L12 TiAl3 (Pm-3m), +1.5% biaxial strain in the (001) plane | rSCAN | density of states within about 0.2 eV of the Fermi level: 0.564 states/eV per atom | mean Fermi velocity: 5.307 10⁵ m/s | energy relative to the unstrained cell: 4.750 meV/atom | mean in-plane stress, positive in tension: 3.344 GPa
InGaMgS$_{4}$ (R3m) | SCAN+rVV10 | volume: 21 Å³/atom
Mo$_{4}$Mn$_{5}$CrFe$_{2}$ (C2/m) | HSE06 | calculated band gap: 0.0 eV
LuTe (P6$_{3}$/mmc) | MACE-MPA-0 (machine-learned potential) | formation energy: -1.1 eV/atom
LaScWO$_{6}$ (P312), at the lattice parameters of LaAlWO$_{6}$ | HSE06 | calculated band gap: 4.8 eV
C28H12F4N4O2S2 (P-1) | rVV10 | volume: 11 Å³/atom; vs experiment: volume = 11.58 Å³/atom (298 K, diffraction)
C$_{5}$H$_{5}$BO$_{4}$ (P2$_{1}$/c), -1.2% (001) biaxial strain | vdW-DF | hole mass (harmonic mean over directions): 2.486 m_e
Ba$_{2}$BiTaO$_{6}$ (Pmm2) | MACE-MPA-0 (machine-learned potential) | formation energy: -2.6 eV/atom
Cs4BeAs2 (R-3m) | r2SCAN | mean electron effective mass: 0.33 m_e
YbCu$_{2}$ (Fd$\bar{3}$m) | PET-OMat-S (machine-learned potential) | lowest optical phonon at the zone centre (negative if imaginary): 95.31 cm⁻¹
Co$_{2}$In (P6$_{3}$/mmc) | r2SCAN | formation energy: 0.3 eV/atom
AgGaS$_{2}$ (P$\bar{4}$m2) | PBEsol | calculated smallest direct gap: 0.482 eV; vs experiment: AgGaS2 (I-42d): band gap = 2.73 eV
Sb (Im-3m) | r2SCAN+SOC | volume: 27 Å³/atom; vs experiment: Sb (R-3m): volume = 29.96 Å³/atom (4 K, diffraction)
Cu$_{2}$Ga$_{2}$SiGeSe$_{8}$ (C2) | r2SCAN | density: 5.034 g/cm³ | mean distance to the nearest neighbour: 2.361 Å | lattice constant a: 7.945 Å | lattice constant b: 10.44 Å | lattice constant c: 7.944 Å | β of the conventional cell: 90.00 °
Sn$_{4}$Hg$_{2}$S$_{3}$Te$_{3}$ (Pm), external pressure of 3 GPa | r2SCAN+rVV10 | calculated smallest direct gap: 0.692 eV
YSb$_{2}$O$_{4}$Cl (P4/mmm) | r2SCAN (remark: without LO-TO splitting) | highest zone-center phonon frequency: 564 cm-1
Cu$_{2}$MnHfS$_{4}$ (I$\bar{4}$2m) | r2SCAN+rVV10 | net magnetic moment: 0.0 μB/atom
Al$_{4}$BAs$_{3}$Sb$_{2}$ (Cm) | MACE-MPA-0 (machine-learned potential) | elastic Debye temperature: 318.9 K
SrLa$_{2}$SnO$_{6}$ (R$\bar{3}$) | SG4 | static dielectric constant: 19
CoCu$_{5}$Al$_{4}$ (P3m1) | r2SCAN+rVV10 | density of states within about 0.2 eV of the Fermi level: 0.376 states/eV per atom | spin polarisation near the Fermi level: -23.95 % | largest spin moment on one atom: 2.043 μB
half-Heusler TiNiSn | r2SCAN | bulk modulus: 137 GPa; vs experiment: bulk modulus = 124.9 GPa
Ta$_{7}$Ag$_{6}$ (R$\bar{3}$m) | PBEsol | formation energy: 0.4 eV/atom
FeTeCl$_{7}$ (P1), external pressure of 2 GPa | PET-OMat-S+D3(BJ) (machine-learned potential) | volume: 25 Å³/atom; vs experiment: FeTeCl7 (P1) at ambient pressure: volume = 29.35 Å³/atom (diffraction)
Sc$_{2}$Pt$_{8}$P (P4/mmm), external pressure of 4.5 GPa | PBEsol | density of states within about 0.4 eV of the Fermi level: 0.373 states/eV per atom
CuGeSbSe (R3m), at the lattice parameters of CuGeAsSe | PBEsol | density of states within about 0.2 eV of the Fermi level: 0.110 states/eV per atom
C16H24Br4CuN2 (C2), on the lattice of C16H24Cl4CuN2 | LDA | largest spin moment on one atom: 0.408 μB
MgCoNi$_{3}$O$_{8}$ (R$\bar{3}$m), -1.5% (11$\bar{2}$0) biaxial strain | HSE06 | density of states within about 0.4 eV of the Fermi level: 0.369 states/eV per atom | energy relative to the unstrained cell: 3.396 meV/atom | mean in-plane stress, positive in tension: -3.707 GPa
Zr$_{6}$Zn$_{7}$ (R$\bar{3}$m) | LDA | density of states within about 0.4 eV of the Fermi level: 0.922 states/eV per atom
La$_{2}$ScSn$_{2}$ (Immm) | HSE06 | formation energy: -0.8 eV/atom
CaZn (Pm$\bar{3}$m) | PBEsol | formation energy: -0.2 eV/atom
Ni$_{5}$Si (P$\bar{6}$2m), +0.75% uniaxial deformation along [11$\bar{2}$0] | r2SCAN | density of states within about 0.2 eV of the Fermi level: 1.199 states/eV per atom | energy relative to the unstrained cell: 0.389 meV/atom | uniaxial stress, positive in tension: 1.632 GPa
VTl2F4 (I4/mmm), -3% biaxial strain in the (110) plane, other dimensions held | PET-OMat-S (machine-learned potential) | energy relative to the unstrained cell: 10.48 meV/atom | mean in-plane stress, positive in tension: -3.365 GPa